FeVO4 (Cmcm) by PBE (remark: not the ground state) -> a-axis length 5.673 angstrom, b lattice parameter 8.381 angstrom, lattice constant c 6.231 angstrom; vs observed: a = 5.628, b = 8.272, c = 6.112 Å (diffraction, on the paper's own axes)
SnSe2 (I41/amd), Al substituting for Sn, 1 in 8 by PBE -> a-axis length 7.744 angstrom, lattice constant c 10.96 angstrom, mean distance between the dopant and its 6 nearest neighbours 2.611 angstrom, atomic volume change ΔΩ/Ω0 -2.955 %